Q: What does PBE give for CdZn5S5Se [P3m1] (-1.6% biaxial strain in the (10-10) plane)?
A: The cell parameter along the c axis is 19.10 Å, the mass per unit volume is 4.412 g/cm3, the average nearest-neighbour interatomic distance is 2.363 Å, the shortest Se nearest-neighbour distance is 2.430 Å, the distance from selenium to the furthest atom in its first coordination sphere is 2.454 Å and the strain perpendicular to the (10$\bar{1}$0) plane is 1.377 %.

Q: What does PBEsol give for hexagonal Y$_2$O$_3$ [No. 164] (-2% biaxial strain in the (10-10) plane)?
A: The cell parameter along the c axis is 5.667 Å, the mass per unit volume is 5.740 g/cm3, the average nearest-neighbour interatomic distance is 2.245 Å, the shortest O nearest-neighbour distance is 2.188 Å, the distance from oxygen to the furthest atom in its first coordination sphere is 2.648 Å and the strain perpendicular to the (10$\bar{1}$0) plane is 2.709 %.
Experiment gives unstrained Y2O3 (cubic, Ia-3) a density of 5.033 g/cm³.

Task: estimate the PBE result for epsilon-Ti2N [P42/mnm] (+3% uniaxial strain along [100]).
Answer: cell parameter along the c axis 3.020 Å, mass per unit volume 4.858 g/cm3, average nearest-neighbour interatomic distance 2.078 Å, shortest Ti nearest-neighbour distance 2.078 Å, distance from titanium to the furthest atom in its first coordination sphere 2.105 Å and mean ε$_{trans}$ -1.058 %
When unstrained Ti2N (P42/mnm) is measured, a = 4.945, c = 3.034 Å (database) and the density is 4.913 g/cm³ (X-ray density).

Q: What does PBE give for ZnGeO$_3$ ilmenite (-1% biaxial strain in the (10-10) plane)?
A: The cell parameter along the c axis is 13.91 Å, the mass per unit volume is 6.064 g/cm3, the average nearest-neighbour interatomic distance is 1.919 Å, the shortest Zn nearest-neighbour distance is 2.002 Å, the distance from zinc to the furthest atom in its first coordination sphere is 2.017 Å and the strain perpendicular to the (10$\bar{1}$0) plane is 0.807 %.
Experiment gives ZnGeO3 (ilmenite type, high-pressure phase, R-3) a = 4.957, c = 13.86 Å.

Q: What does r2SCAN give for Zn$_3$InAlO$_6$ [No. 160] (-0.5% biaxial strain in the (0001) plane) (remark: doubtful: two programs disagree under PBEsol)?
A: The cell parameter along the c axis is 41.54 Å.

Task: estimate the r2SCAN result for GeSi$_5$N$_8$ [No. 82] (-1% biaxial strain in the (110) plane).
Answer: cell parameter along the c axis 6.468 Å, mass per unit volume 3.983 g/cm3, average nearest-neighbour interatomic distance 1.737 Å, shortest Si nearest-neighbour distance 1.716 Å, distance from silicon to the furthest atom in its first coordination sphere 1.755 Å and strain perpendicular to the (110) plane 0.536 %

Q: What does r2SCAN give for AuCuIn$_2$Sn$_4$ [No. 164] (-0.8% biaxial strain in the (10-10) plane)?
A: The cell parameter along the c axis is 11.62 Å, the mass per unit volume is 8.069 g/cm3, the average nearest-neighbour interatomic distance is 2.790 Å, the shortest Au nearest-neighbour distance is 2.824 Å, the distance from gold to the furthest atom in its first coordination sphere is 3.007 Å and the strain perpendicular to the (10$\bar{1}$0) plane is 0.879 %.

Task: estimate the PBEsol result for SrMg$_2$N$_2$ [No. 99] (-1.5% uniaxial strain along [100]).
Answer: cell parameter along the c axis 5.709 Å, mass per unit volume 3.402 g/cm3, average nearest-neighbour interatomic distance 2.141 Å, shortest N nearest-neighbour distance 2.023 Å, distance from nitrogen to the furthest atom in its first coordination sphere 2.225 Å and mean ε$_{trans}$ 0.222 %

Q: What does PBEsol give for W3Mo2N5 [P-6m2] (+0.8% uniaxial strain along [11-20])?
A: The cell parameter along the c axis is 14.29 Å, the mass per unit volume is 13.40 g/cm3, the average nearest-neighbour interatomic distance is 2.162 Å, the shortest N nearest-neighbour distance is 2.146 Å, the distance from nitrogen to the furthest atom in its first coordination sphere is 2.215 Å and the mean ε$_{trans}$ is -0.186 %.

Task: estimate the PBE result for Ta$_3$Ru$_5$B$_2$ [No. 127] (-2.4% uniaxial strain along [110]) (remark: doubtful: the k-mesh, or the interpolation on it, may be too coarse).
Answer: cell parameter along the c axis 3.024 Å, mass per unit volume 13.38 g/cm3, average nearest-neighbour interatomic distance 2.328 Å, shortest B nearest-neighbour distance 2.176 Å, distance from boron to the furthest atom in its first coordination sphere 2.218 Å and mean ε$_{trans}$ 0.649 %

Task: estimate the PBEsol result for MgCd$_2$ZnO$_4$ [No. 156] (-2.4% biaxial strain in the (10-10) plane).
Answer: cell parameter along the c axis 10.94 Å, mass per unit volume 5.727 g/cm3, average nearest-neighbour interatomic distance 2.024 Å, shortest Mg nearest-neighbour distance 1.951 Å, distance from magnesium to the furthest atom in its first coordination sphere 2.040 Å and strain perpendicular to the (10$\bar{1}$0) plane 3.193 %

Q: What does PBEsol give for Ba$_3$ZrTi$_2$Se$_9$ [No. 99] (-1.2% biaxial strain in the (100) plane)?
A: The cell parameter along the c axis is 15.04 Å, the mass per unit volume is 5.636 g/cm3, the average nearest-neighbour interatomic distance is 2.684 Å, the shortest Zr nearest-neighbour distance is 2.531 Å, the distance from zirconium to the furthest atom in its first coordination sphere is 2.691 Å and the strain perpendicular to the (100) plane is 1.154 %.

Task: estimate the PBEsol result for K$_2$ZrWO$_6$ [No. 123] (-0.8% biaxial strain in the (100) plane).
Answer: cell parameter along the c axis 8.086 Å, mass per unit volume 5.738 g/cm3, average nearest-neighbour interatomic distance 2.118 Å, shortest O nearest-neighbour distance 1.861 Å, distance from oxygen to the furthest atom in its first coordination sphere 2.016 Å and strain perpendicular to the (100) plane 0.271 %

Q: What does PBE+D3(BJ) give for MgSnO2 [P4mm] (remark: doubtful)?
A: The cell parameter along the c axis is 4.580 Å.

Q: What does PBEsol give for FeCo$_4$ [No. 139] (-2% uniaxial strain along [100])?
A: The cell parameter along the c axis is 17.75 Å, the mass per unit volume is 9.271 g/cm3, the average nearest-neighbour interatomic distance is 2.403 Å, the shortest Co nearest-neighbour distance is 2.403 Å, the distance from cobalt to the furthest atom in its first coordination sphere is 2.513 Å and the mean ε$_{trans}$ is 0.532 %.

Task: estimate the r2SCAN result for KCo$_2$In$_9$ [No. 191] (+3% biaxial strain in the (10-10) plane).
Answer: cell parameter along the c axis 4.362 Å, mass per unit volume 6.762 g/cm3, average nearest-neighbour interatomic distance 2.806 Å, shortest K nearest-neighbour distance 3.788 Å, distance from potassium to the furthest atom in its first coordination sphere 4.511 Å and strain perpendicular to the (10$\bar{1}$0) plane -2.077 %
In the lab, unstrained KCo2In9 (P6/mmm) shows a = 8.791, c = 4.236 Å (293 K, diffraction).

Q: What does PBE give for SnGe$_4$ [No. 160] (+1.2% biaxial strain in the (010) plane)?
A: The cell parameter along the c axis is 52.04 Å, the mass per unit volume is 5.070 g/cm3, the average nearest-neighbour interatomic distance is 2.548 Å, the shortest Ge nearest-neighbour distance is 2.511 Å, the distance from germanium to the furthest atom in its first coordination sphere is 2.713 Å and the strain perpendicular to the (010) plane is -0.603 %.

Q: What does PBE give for CsPbCl$_2$Br perovskite [No. 123] (+1.2% biaxial strain in the (100) plane)?
A: The cell parameter along the c axis is 6.105 Å, the mass per unit volume is 4.027 g/cm3, the average nearest-neighbour interatomic distance is 3.148 Å, the shortest Cs nearest-neighbour distance is 4.072 Å, the distance from cesium to the furthest atom in its first coordination sphere is 4.212 Å and the strain perpendicular to the (100) plane is -0.373 %.

Task: estimate the PBEsol result for BaZnCO$_3$F$_2$ [No. 176] (+3% biaxial strain in the (10-10) plane).
Answer: cell parameter along the c axis 10.07 Å, mass per unit volume 4.856 g/cm3, average nearest-neighbour interatomic distance 1.747 Å, shortest Zn nearest-neighbour distance 2.006 Å, distance from zinc to the furthest atom in its first coordination sphere 2.032 Å and strain perpendicular to the (10$\bar{1}$0) plane -2.099 %
As measured, unstrained BaZnCO3F2 (P63/m) has a = 4.852, c = 9.854 Å (diffraction).

Task: estimate the PBE result for TiVSiGe [No. 25] (+3.6% biaxial strain in the (001) plane) (remark: doubtful).
Answer: cell parameter along the c axis 4.469 Å

Task: estimate the PBEsol result for GaAl$_7$P$_8$ [No. 160] (+2% biaxial strain in the (11-20) plane).
Answer: cell parameter along the c axis 77.25 Å, mass per unit volume 2.502 g/cm3, average nearest-neighbour interatomic distance 2.379 Å, shortest Al nearest-neighbour distance 2.378 Å, distance from aluminum to the furthest atom in its first coordination sphere 2.404 Å and strain perpendicular to the (11$\bar{2}$0) plane -1.179 %

Task: estimate the PBE result for Li2TiMoO6 [R3] (+3% biaxial strain in the (11-20) plane).
Answer: cell parameter along the c axis 14.18 Å, mass per unit volume 3.893 g/cm3, average nearest-neighbour interatomic distance 1.860 Å, shortest Mo nearest-neighbour distance 1.788 Å, distance from molybdenum to the furthest atom in its first coordination sphere 1.813 Å and strain perpendicular to the (11$\bar{2}$0) plane -1.617 %

Task: estimate the PBE result for Mg$_3$SnSi$_2$N$_6$ [No. 157] (+1% biaxial strain in the (11-20) plane).
Answer: cell parameter along the c axis 5.424 Å, mass per unit volume 3.778 g/cm3, average nearest-neighbour interatomic distance 1.859 Å, shortest Sn nearest-neighbour distance 2.010 Å, distance from tin to the furthest atom in its first coordination sphere 2.260 Å and strain perpendicular to the (11$\bar{2}$0) plane -0.622 %

Task: estimate the PBEsol result for TaNb$_3$N$_4$ [No. 187] (+1% biaxial strain in the (10-10) plane).
Answer: cell parameter along the c axis 11.15 Å, mass per unit volume 10.12 g/cm3, average nearest-neighbour interatomic distance 2.195 Å, shortest N nearest-neighbour distance 2.194 Å, distance from nitrogen to the furthest atom in its first coordination sphere 2.217 Å and strain perpendicular to the (10$\bar{1}$0) plane -0.644 %

Q: What does PBE give for BaAl$_4$ [No. 139] (-1.5% biaxial strain in the (100) plane)?
A: The cell parameter along the c axis is 11.15 Å, the mass per unit volume is 3.495 g/cm3, the average nearest-neighbour interatomic distance is 2.841 Å, the shortest Ba nearest-neighbour distance is 3.495 Å, the distance from barium to the furthest atom in its first coordination sphere is 3.638 Å and the strain perpendicular to the (100) plane is 1.094 %.
When unstrained BaAl4 (I4/mmm) is measured, the density is 3.54 g/cm³ (X-ray density). When unstrained BaAl4 (body-centred tetragonal, I4/mmm) is measured, a = 4.54, c = 11.16 Å.

Task: estimate the LDA result for Ba2ZrTiO6 [P4mm] (-2% uniaxial strain along [100]).
Answer: cell parameter along the c axis 4.148 Å, mass per unit volume 6.412 g/cm3, average nearest-neighbour interatomic distance 2.104 Å, shortest Ti nearest-neighbour distance 1.802 Å, distance from titanium to the furthest atom in its first coordination sphere 1.938 Å and mean ε$_{trans}$ 0.573 %

Task: estimate the PBEsol result for Mn$_5$Si$_3$ [No. 193] (-1% uniaxial strain along [11-20]).
Answer: cell parameter along the c axis 4.554 Å, mass per unit volume 6.822 g/cm3, average nearest-neighbour interatomic distance 2.280 Å, shortest Si nearest-neighbour distance 2.277 Å, distance from silicon to the furthest atom in its first coordination sphere 2.684 Å and mean ε$_{trans}$ 0.254 %
Experimentally, unstrained Mn5Si3 (P63/mcm) has a density of 6.02 g/cm³ (X-ray). Experimentally, unstrained Mn5Si3 (hexagonal D8_8, P63/mcm) has a = 6.898, c = 4.802 Å.

Task: estimate the PBE+D3(BJ) result for InGa3Se2S2 [P3m1] (+3.6% biaxial strain in the (10-10) plane).
Answer: cell parameter along the c axis 16.46 Å, mass per unit volume 4.427 g/cm3, average nearest-neighbour interatomic distance 2.454 Å, shortest S nearest-neighbour distance 2.382 Å, distance from sulfur to the furthest atom in its first coordination sphere 2.522 Å and strain perpendicular to the (10$\bar{1}$0) plane -1.262 %

Task: estimate the PBEsol result for Mg2Zn2S3Se [P3m1] (+1.6% biaxial strain in the (10-10) plane).
Answer: cell parameter along the c axis 13.16 Å, mass per unit volume 3.354 g/cm3, average nearest-neighbour interatomic distance 2.391 Å, shortest Zn nearest-neighbour distance 2.337 Å, distance from zinc to the furthest atom in its first coordination sphere 2.391 Å and strain perpendicular to the (10$\bar{1}$0) plane -1.457 %

Task: estimate the PBE result for tetragonal strontium hafnium ruthenium oxide Sr2HfRuO6 [No. 87] (+1.2% uniaxial strain along [110]).
Answer: cell parameter along the c axis 8.108 Å, mass per unit volume 6.908 g/cm3, average nearest-neighbour interatomic distance 2.141 Å, shortest O nearest-neighbour distance 1.995 Å, distance from oxygen to the furthest atom in its first coordination sphere 2.086 Å and mean ε$_{trans}$ -0.220 %

Task: estimate the PBE result for CdZnSeTe [No. 160] (-3.6% biaxial strain in the (10-10) plane).
Answer: cell parameter along the c axis 20.59 Å, mass per unit volume 5.653 g/cm3, average nearest-neighbour interatomic distance 2.541 Å, shortest Se nearest-neighbour distance 2.440 Å, distance from selenium to the furthest atom in its first coordination sphere 2.660 Å and strain perpendicular to the (10$\bar{1}$0) plane 3.292 %

Task: estimate the PBE result for LuAl$_3$O$_6$ [No. 146] (remark: doubtful).
Answer: cell parameter along the c axis 13.39 Å and avg. NN distance at the Lu site (6 neighbors) 2.246 Å